Task: estimate the DFT-PBE result for Sn2CdMgO6 (R3) ((0001) plane strained biaxially by +1%).
Answer: lattice constant a 5.510 Å, lattice constant c 14.53 Å, density 6.132 g/cm³, mean distance to the nearest neighbour 2.104 Å, shortest distance from Sn to its first shell of neighbours 2.080 Å and longest distance from Sn to its first shell of neighbours 2.160 Å

Q: What does DFT-r2SCAN give for Li6O2ClBr (P4/mmm)?
A: The lattice constant a is 3.902 Å, the lattice constant c is 7.807 Å, the density is 2.640 g/cm³, the mean distance to the nearest neighbour is 2.102 Å, the shortest distance from Li to its first shell of neighbours is 1.914 Å and the longest distance from Li to its first shell of neighbours is 1.989 Å.

Task: estimate the rev-vdW-DF2 result for Al2Cd2O5 (P-3m1) (at 4 GPa).
Answer: lattice constant a 3.002 Å, lattice constant c 12.46 Å, density 6.125 g/cm³, mean distance to the nearest neighbour 2.065 Å and mean distance from the Al site to its 3 nearest neighbours 1.844 Å

Q: What does DFT-PBE give for monoclinic ZrO2 (P21/c)?
A: The lattice constant a is 5.192 Å, the lattice constant b is 5.245 Å, the lattice constant c is 5.380 Å, the density is 5.668 g/cm³, the mean distance to the nearest neighbour is 2.095 Å and the β of the conventional cell is 99.66 °.
As measured, it has a = 5.145, b = 5.208 Å (monoclinic (baddeleyite), on the paper's own axes) and a density of 5.89 g/cm³ (monoclinic, 298 K).

Task: estimate the DFT-PBE result for Ga2InP3 (P3m1) ((11-20) plane strained biaxially by -2.4%).
Answer: lattice constant a 3.943 Å, lattice constant c 9.597 Å, density 4.378 g/cm³, mean distance to the nearest neighbour 2.374 Å, shortest distance from Ga to its first shell of neighbours 2.338 Å and longest distance from Ga to its first shell of neighbours 2.420 Å

Q: What does DFT-r2SCAN give for H4CuO2Cl2 (C2/m) (remark: not the ground state; doubtful)?
A: The lattice constant a is 7.420 Å, the lattice constant b is 8.257 Å, the lattice constant c is 3.733 Å, the β of the conventional cell is 105.3 ° and the mean distance from the Cu site to its 2 nearest neighbours is 1.927 Å.

Q: What does DFT-PBEsol give for spinel In2CdO4?
A: The lattice constant a is 9.180 Å, the density is 6.974 g/cm³, the mean distance to the nearest neighbour is 2.184 Å, the shortest distance from Cd to its first shell of neighbours is 2.195 Å and the longest distance from Cd to its first shell of neighbours is 2.195 Å.
When it is measured, a = 9.167 Å (spinel) and the density is 6.92 g/cm³ (spinel, powder).

Task: estimate the DFT-r2SCAN result for LuCs3Br6 (Fm-3m).
Answer: lattice constant a 12.22 Å, density 3.836 g/cm³, mean distance to the nearest neighbour 3.117 Å, shortest distance from Lu to its first shell of neighbours 2.733 Å and longest distance from Lu to its first shell of neighbours 2.733 Å

Q: What does DFT-PBE give for NiPtGe2 (Pmc21) (uniaxial strain ∥ [100]: +1%)?
A: The lattice constant a is 3.634 Å, the lattice constant b is 6.041 Å, the lattice constant c is 5.592 Å, the density is 10.80 g/cm³, the mean distance to the nearest neighbour is 2.427 Å and the shortest distance from Pt to its first shell of neighbours is 2.470 Å.

Q: What does DFT-r2SCAN give for Sc3LuLa4O12 (P-1) (uniaxial strain ∥ [001]: +2%)?
A: The lattice constant a is 5.683 Å, the lattice constant b is 5.835 Å, the lattice constant c is 8.346 Å, the density is 6.344 g/cm³, the mean distance to the nearest neighbour is 2.171 Å and the shortest distance from La to its first shell of neighbours is 2.377 Å.

Q: What does DFT-PBEsol give for V2Ti3CN4 (R3m) (at 9 GPa)?
A: The lattice constant a is 2.919 Å, the lattice constant c is 35.75 Å, the density is 5.919 g/cm³, the mean distance to the nearest neighbour is 2.053 Å, the shortest distance from N to its first shell of neighbours is 2.034 Å and the longest distance from N to its first shell of neighbours is 2.092 Å.

Q: What does rev-vdW-DF2 give for GeSc4Te7 (P-3m1)?
A: The lattice constant a is 4.133 Å, the lattice constant c is 23.77 Å, the density is 5.410 g/cm³ and the mean distance to the nearest neighbour is 2.886 Å.

Q: What does DFT-PBE give for Na2Ag2Cl3Br (Pmm2)?
A: The lattice constant a is 4.066 Å, the lattice constant b is 5.789 Å, the lattice constant c is 7.988 Å, the density is 3.956 g/cm³, the mean distance to the nearest neighbour is 2.808 Å and the shortest distance from Na to its first shell of neighbours is 2.778 Å.

Task: estimate the DFT-PBEsol result for PtMn (P4/mmm) (+1% biaxial strain in the (110) plane) (remark: not the ground state).
Answer: lattice constant a 2.864 Å, lattice constant c 3.556 Å, density 14.24 g/cm³, mean distance to the nearest neighbour 2.679 Å, shortest distance from Mn to its first shell of neighbours 2.679 Å and longest distance from Mn to its first shell of neighbours 2.864 Å
As measured, unstrained PtMn (P4/mmm) has a = 2.83, c = 3.66 Å (diffraction).

Task: estimate the DFT-PBE result for Co2PBr (P-6m2) (-1% biaxial strain in the (0001) plane).
Answer: lattice constant a 3.227 Å, lattice constant c 6.341 Å, density 6.642 g/cm³, mean distance to the nearest neighbour 2.344 Å, shortest distance from Br to its first shell of neighbours 2.701 Å and longest distance from Br to its first shell of neighbours 2.701 Å

Q: What does DFT-PBE give for NiPdSi2 (P21/m) ((001) plane strained biaxially by +1%)?
A: The lattice constant a is 5.473 Å, the lattice constant b is 3.447 Å, the lattice constant c is 5.862 Å, the density is 6.647 g/cm³, the mean distance to the nearest neighbour is 2.354 Å and the shortest distance from Pd to its first shell of neighbours is 2.452 Å.